First-principles data

Within optB88-vdW, Bi2W3Sc3 (Amm2, #38) (P = 2 GPa) is found to have a cell volume per atom of 20.9 Å3/atom. GaSb2P3 (I-4m2, #119) (same cell size and shape as GaAl2P3) was studied in DFT (PBE), where its density of states within about 0.2 eV of the Fermi energy equals 0.588 states/eV per atom. nickelous oxide (R-3m, #166) (biaxial ε_∥ = +3%, (11-20) plane) was studied in WC (remark: doubtful), where its hole eff. mass (directional harmonic avg.) equals 4.828 m₀. In experiments on unstrained NiO (rocksalt, Fm-3m), the hole mass is 6 m_e. Within SevenNet-l3i5 (machine-learned potential), WVO5 (I4mm, #107) is found to have a cell volume per atom of 17.6 Å3/atom. Ge5Si (Imm2, #44) (biaxial ε_∥ = +0.75%, (001) plane) was studied in Tersoff (force field), where its lowest zone-center optical phonon frequency (negative if imaginary) equals 132.9 cm-1. Within DFT (PBE), hexagonal lanthanum sesquioxide is found to have a cell volume per atom of 16.8 Å3/atom. As measured, La2O3 (Ia-3) has a volume of 18.62 Å³/atom (diffraction). Within revPBE, Mo3Ir (Pmm2) (on the lattice of Ru3Ir) is found to have a density of states within about 0.2 eV of the Fermi energy of 1.016 states/eV per atom. Within MACE-MPA-0+D3(BJ) (machine-learned potential), In2TeSe (Cm, #8) (uniaxial strain ∥ [100]: -0.8%) is found to have a cell volume per atom of 32.5 Å3/atom. TiSiC2 (P3m1, #156) (biaxial ε_∥ = +1.5%, (0001) plane) was studied in DFT (PBEsol) (remark: doubtful), where its hole eff. mass (directional harmonic avg.) equals 1.431 m₀. A nanosheet of Sn5S9Se was studied in DFT (PBEsol) (remark: doubtful), where its E_vac − E_CBM equals 5.25 eV. PbSiGe6 (Amm2, #38) (uniaxial strain ∥ [010]: +0.8%) was studied in PBEsol+D3, where its energy relative to the unstrained structure equals 0.489 meV/atom and its stress along the uniaxial loading direction (positive for tension) equals 0.754 GPa. Within r2SCAN+D3(BJ), B2NSb (Amm2) is found to have a cell volume per atom of 17.0 Å3/atom. Within DFT (PBEsol), Si3Sn (Cm, #8) is found to have an average nearest-neighbor distance at the 7-coordinate Si site of 2.789 Å. Within PBE+D3(BJ), tetrachlorostannane (C2/c, #15) (remark: doubtful) is found to have a cell volume per atom of 27.5 Å3/atom. Within PET-MAD-S 1.6 (machine-learned potential), NbTaLi2O6 (C2, #5) (uniaxial strain ∥ [001]: +3%) is found to have a cell volume per atom of 12.2 Å3/atom. Al2GaScSb4 (P4/mmm, #123) was studied in revPBE, where its density of states within about 0.2 eV of the Fermi energy equals 0.493 states/eV per atom. Within MACE-MPA-0 (machine-learned potential), double perovskite LiSr2ReO6 (Fm-3m) is found to have a cell volume per atom of 12.5 Å3/atom. Cu5ZnP2BiAs (Amm2, #38) was studied in DFT (PBEsol), where its ρ equals 7.711 g/cc, its mean NN distance equals 2.385 Å, its lattice parameter a equals 4.822 Å, its lattice parameter b equals 7.991 Å, its c equals 8.147 Å and its average Cu-site bond length (first coordination sphere) equals 2.395 Å. Al6CuIr (P-6m2, #187) was studied in optB88-vdW, where its cell volume per atom equals 15.7 Å3/atom. monoclinic hafnium(IV) oxide (P21/c, #14) was studied in DFT (PBE), where its calculated lowest direct bandgap equals 4.032 eV. When it is measured, the smallest direct gap is 5.61 eV (monoclinic, powder, 300 K, diffuse reflectance). Within PET-MAD-S 1.6+D3(BJ) (machine-learned potential), NaCl-type strontium monoxide is found to have a G_Hill of 61.14 GPa, a Young's modulus E in the Hill approximation of 150.5 GPa, an elastic constant C11 of 187.2 GPa, an elastic constant C12 of 46.15 GPa, an elastic constant C44 of 55.58 GPa and an isotropic Poisson ratio (VRH) of 0.231. In the lab, it shows a shear modulus of 58.7 GPa, a Young's modulus of 143 GPa (cubic, polycrystal, 293 K), a C11 of 160.1 GPa (cubic, single crystal, 300 K), a C12 of 43.5 GPa (rock salt, single crystal), a C44 of 56 GPa and a Poisson's ratio of 0.235 (isotropic average of measured elastic constants). PbFCl-type BaFCl (P = 2 GPa) was studied in r2SCAN meta-GGA, where its hole eff. mass (directional harmonic avg.) equals 1.484 m₀ and its melting temperature T_m equals 1413 K. Experiment gives BaFCl (PbFCl type, P4/nmm) at ambient pressure a melting point of 1281 K. Within vdW-DF, PbTiN2 (P4/nmm) is found to have a calculated lowest direct bandgap of 0.794 eV. Mg4S2TeSe (P-4m2) was studied in PET-OMat-S (machine-learned potential), where its bulk elastic modulus equals 45 GPa. Within r2SCAN meta-GGA, SiO2 (Imma) (-0.8% biaxial strain in the (100) plane) is found to have a calculated band gap E_g of 6.17 eV. In the lab, unstrained SiO2 (phase not stated) shows a band gap of 9.0 eV (300 K). Within DFT (PBE), Mn2CsB2 (I4/mmm, #139) is found to have a magnetic moment of 0.76 Bohr magnetons per atom. Within PBE+D3(BJ), Pb2SiGeN4 (P3m1, #156) (biaxial ε_∥ = +2%, (0001) plane) is found to have a cell volume per atom of 16.3 Å3/atom. lead(II) zirconate (P4mm, #99) (+2% (001) biaxial strain, out-of-plane dimension fixed) was studied in HSE06@PBE, where its calculated band gap E_g equals 3.14 eV. MgZnO2 (R-3m) (+0.5% uniaxial strain along [11-20]) was studied in rigid-ion Morse (force field) (remark: without LO-TO splitting), where its highest phonon wavenumber at q = 0 (without LO–TO splitting) equals 707 cm-1. Within PET-OMAD-S (machine-learned potential), Sn9Si (R3m, #160) is found to have an elastic constant C44 of 16.07 GPa. Within PBE+D3(BJ), chromous bromide (P-1, #2) (+1% (001) biaxial strain, out-of-plane dimension fixed) is found to have a mean NN distance of 2.523 Å, a shortest bond length from Cr to its first coordination sphere of 2.523 Å and a maximum distance from Cr to its first-shell neighbors of 2.533 Å. Within r2SCAN meta-GGA, PbBi2RuO6 (Pmm2) (at 4 GPa) is found to have a density of states within about 0.2 eV of the Fermi energy of 0.234 states/eV per atom.